Computed values

* K2IrCl6 (Fm-3m): r2SCAN+rVV10 site moments (Ir) 0.51 μB, site moments (Cl) 0.05 μB [lab value: ordered moment 0.8 μB (for Ir)]
* rhombohedral Mg$_2$NpO$_6$Zn (R3): r2SCAN+U site moments (Np) 1.08 μB
* rhombohedral RhS$_8$Sn$_4$ (R$\bar{3}$m): r2SCAN site moments (Rh) 0.35 μB
* cubic Ag$_4$Cl$_6$FMn (F$\bar{4}$3m): r2SCAN+U+rVV10 site moments (Ag) -0.07 μB, site moments (Mn) 4.22 μB, site moments (Cl) -0.04 μB
* rhombohedral BaF$_6$Ga (R$\bar{3}$m): r2SCAN site moments (F) 0.16 μB
* Sr2La6Cu3IrO16 (C2/m): r2SCAN+U site moments (Ir) 0.49 μB
* hexagonal Hf$_3$MnTe$_2$Zr$_3$ (P$\bar{6}$2m): r2SCAN site moments (Hf) -0.07 μB, site moments (Zr) 0.07 μB, site moments (Mn) 2.55 μB
* Sc2CoAu (P4/mmm): r2SCAN site moments (Sc) -0.12 μB, site moments (Co) 1.68 μB, site moments (Au) 0.03 μB
* SrCuPuS3 (Cmcm): r2SCAN site moments (Pu) 4.73 μB
* Am2AuP2O (C2/m): r2SCAN site moments (Au) -0.04 μB, site moments (O) -0.13 μB
* cubic cerium monotelluride (Fm$\bar{3}$m): r2SCAN+rVV10 site moments (Ce) 1.16 μB [lab value: ordered moment 0.2 μB (NaCl structure, for Ce)]
* EuNiAtO6 (P312): r2SCAN+U site moments (Eu) 6.03 μB, site moments (Ni) 1.65 μB
* tetragonal Fe$_2$NbPd (P4/mmm): r2SCAN site moments (Nb) -0.94 μB, site moments (Fe) 2.28 μB, site moments (Pd) -0.10 μB
* trigonal CaF$_6$KPu (P$\bar{3}$1c): r2SCAN+U site moments (Pu) 4.39 μB
* trigonal Fe$_2$Ga$_3$Mn$_4$ (P$\bar{3}$m1): r2SCAN site moments (Fe) 2.76 μB
* cubic B$_6$Fe$_{21}$Mn$_2$ (Fm$\bar{3}$m): r2SCAN site moments (Mn) -3.81 μB, site moments (B) -0.19 μB
* tetragonal Fe$_4$NiPt$_4$ (I4/mmm): r2SCAN site moments (Fe) 3.23 μB, site moments (Ni) 0.87 μB, site moments (Pt) 0.42 μB
* tetragonal manganese aluminum (I4$_1$/amd): r2SCAN site moments (Mn) 3.17 μB, site moments (Al) -0.14 μB [lab value: MnAl (τ, P4/mmm): ordered moment 1.94 μB (for Mn)]
* RuPt2 (Immm): r2SCAN site moments (Ru) 1.07 μB, site moments (Pt) 0.19 μB
* V2MoFe (P4/mmm): r2SCAN site moments (V) -0.95 μB, site moments (Mo) 0.47 μB, site moments (Fe) 2.43 μB
* CrFe4Pd (F-43m): r2SCAN site moments (Cr) -3.49 μB, site moments (Fe) 2.75 μB, site moments (Pd) 0.29 μB
* hexagonal Co$_2$W (P6$_3$/mmc): r2SCAN site moments (W) 0.14 μB
* tetragonal rhodium monoxide (P4$_2$/mmc): r2SCAN site moments (Rh) 0.12 μB
* Eu4Sb2O (I4/mmm): r2SCAN+rVV10 site moments (Sb) -0.12 μB, site moments (O) -0.11 μB
* tetragonal NbOTiZr$_2$ (P4/mmm): r2SCAN site moments (Ti) 0.24 μB, site moments (Nb) -0.12 μB
* cubic Cs$_2$KCmI$_6$ (Fm$\bar{3}$m): r2SCAN+rVV10 site moments (Cm) 6.80 μB
* Sc4CoCu2Zn (R-3m): r2SCAN site moments (Co) 1.31 μB, site moments (Zn) 0.04 μB
* monoclinic Cl$_6$I$_2$Pu (C2/c): r2SCAN+rVV10 site moments (Pu) 3.87 μB
* tetragonal Ba$_8$CoO$_{32}$Si$_8$Ti$_3$ (P4): r2SCAN+U site moments (Co) 2.98 μB
* tetragonal Co$_2$NP$_2$Sr (I4/mmm): r2SCAN site moments (Co) 0.35 μB
* tetragonal Br$_2$Cu$_3$O$_4$Sr$_2$ (I4/mmm): r2SCAN+U site moments (O) 0.08 μB
* monoclinic K$_2$MgSe$_6$U$_2$ (C2/m): r2SCAN+rVV10 site moments (U) 2.03 μB